DFT results

Crystal & Symmetry & System & experiment & Theory & Remark & Result \\
\hline
Ta2Mo3Co3 & Amm2 & - & - & PET-OMat-S (machine-learned potential) & - & volume per atom 14.5 Å³/atom \\
cubic boron nitride & - & - & - & LDA & doubtful: it includes the strain energy of another functional's geometry & E − E$_{WZ}$ -18.01 meV per atom \\
stannous oxide & - & two-dimensional crystal, +2.4% uniaxial strain along the shortest lattice vector & - & PBE & - & hole conductivity effective mass (directional harmonic mean) 4.454 m₀; energy relative to the unstrained structure -0.112 meV per atom; uniaxial stress (tension positive) -0.041 N/m \\
2H-niobium disulphide & P6$_{3}$/mmc, hexagonal & - & - & LDA & - & electronic density of states near the Fermi level (within about 0.2 eV) 0.923 states/eV per atom \\
zinc-blende AlP & F-43m & -1% biaxial strain in the (110) plane & unstrained AlP (sphalerite, F-43m): zone-centre TO phonon 439 cm⁻¹ (298 K) & PET-OMat-S (machine-learned potential) & without LO-TO splitting & maximum zone-center phonon frequency (no LO-TO splitting) 437 1/cm \\
nickel(II) oxide & P4$_{2}$/mmc, tetragonal & +1% axial strain in the [100] direction & - & PBE & - & energy relative to the unstrained structure 0.669 meV per atom; σ$_{uniaxial}$ (tensile > 0) 2.124 GPa \\
ZrTiN$_{2}$ & P4/mmm, tetragonal & - & - & PET-MAD-S 1.6 (machine-learned potential) & - & second-order elastic constant C$_{44}$ 109.6 GPa; Poisson's ratio (Voigt–Reuss–Hill average) 0.252; polycrystalline longitudinal sound velocity 8.265 km s⁻¹; transverse sound velocity v$_{t}$ of the polycrystalline aggregate 4.759 km s⁻¹; Debye temperature from elastic wave velocities 707.6 K \\
SrNi2In3 & P6/mmm & - & - & PBE & - & volume per atom 21.2 Å³/atom \\
Ca$_{7}$La & P$\bar{6}$m2, hexagonal & ε$_{biax}$ = -2% in the (0001) plane & - & SevenNet-0 (machine-learned potential) & - & volume per atom 40.5 Å³/atom \\
SnGeO$_{2}$ & P4/nmm, tetragonal & ε$_{biax}$ = -1.5% in the (001) plane & - & HSE06@PBE & - & calculated band gap 1.58 eV \\
Ge$_{2}$Si & C2/m, monoclinic & +1% (010) biaxial strain, out-of-plane dimension fixed & - & Tersoff (force field) & - & energy relative to the unstrained structure 2.747 meV per atom; ⟨σ$_{∥}$⟩ (tension positive) 1.970 GPa \\
SnO2 & P6222 & - & SnO2 (P42/mnm): volume 11.97 Å³/atom (diffraction) & MACE-MPA-0 (machine-learned potential) & - & volume per atom 23.0 Å³/atom \\
TaSiC2 & P63mc & -2.25% uniaxial strain along [1-100] & - & PBEsol & - & volume per atom 12.0 Å³/atom \\
In$_{3}$GaN$_{4}$ & P3m1, trigonal & fixed In$_{3}$ScN$_{4}$ cell & - & SevenNet-0 (machine-learned potential) & without LO-TO splitting & maximum zone-center phonon frequency (no LO-TO splitting) 542 1/cm \\
PtCuAsS$_{2}$ & Cmc2$_{1}$, orthorhombic & - & volume 17.45 Å³/atom (diffraction) & r2SCAN & - & volume per atom 17.5 Å³/atom \\
Al$_{3}$PAs$_{2}$ & P3m1, trigonal & - & - & GFN1-xTB (tight binding) & - & volume per atom 21.5 Å³/atom \\